Task: estimate the DFT (PBEsol) result for hexagonal lutecium (Lu) (space group #194).
Answer: lattice constant a 3.445 Å and lattice constant c 5.347 Å
When it is measured, a = 3.5, c = 5.56 Å (hcp, 298 K).

Q: What does optB88-vdW give for Th3P4-type La₃Se₄?
A: The lattice constant a is 9.094 Å.
In the lab, La3Se4 (I-43d) shows a = 9.048 Å (Th3P4 type).

Task: estimate the DFT (LDA) result for B33 NiZr.
Answer: lattice constant a 3.236 Å, lattice constant b 9.778 Å and lattice constant c 3.972 Å
As measured, NiZr (Cmcm) has a = 3.262, b = 9.972, c = 4.103 Å (orthorhombic Cmcm, 300 K, powder XRD, on the paper's own axes).

Q: What does DFT (PBEsol) give for tetragonal lithium yttrium tetrafluoride (LiYF₄) (space group #88)?
A: The lattice constant a is 5.163 Å and the lattice constant c is 10.673 Å.
As measured, it has a = 5.175, c = 10.74 Å (scheelite type).

Task: estimate the DFT (PBE) result for tetragonal neodymium tetraboride (NdB₄) (space group #127).
Answer: lattice constant a 7.233 Å and lattice constant c 4.119 Å
As measured, NdB4 (P4/mbm) has a = 7.22, c = 4.103 Å (295 K, powder XRD).

Task: estimate the SCAN result for SrBi2O6 (space group P-31m).
Answer: lattice constant a 5.569 Å and lattice constant c 5.332 Å
Measurements on SrBi2O6 (P-31m) find a = 5.541, c = 5.34 Å (diffraction).

Task: estimate the revPBE+D3 result for orthorhombic molybdenum hemicarbide (Mo₂C) (space group #60).
Answer: lattice constant a 4.686 Å, lattice constant b 5.984 Å and lattice constant c 5.158 Å
When it is measured, a = 4.737, b = 6.032, c = 5.202 Å (powder XRD, on the paper's own axes).

Q: What does hybrid DFT (HSE06) give for AgAsSe2 (space group R-3m)?
A: The lattice constant a is 3.882 Å and the lattice constant c is 19.743 Å.
In experiments on AgAsSe2 (R-3m), a = 3.915, c = 20.376 Å (diffraction).